Experiment gives ZnCoFe4O8 (alloy, Fd-3m) a band gap of 1.31 eV (diffuse reflectance). Within r2SCAN+U, ZnCoFe4O8 (R3m) is found to have a calculated E_gap of 1.30 eV.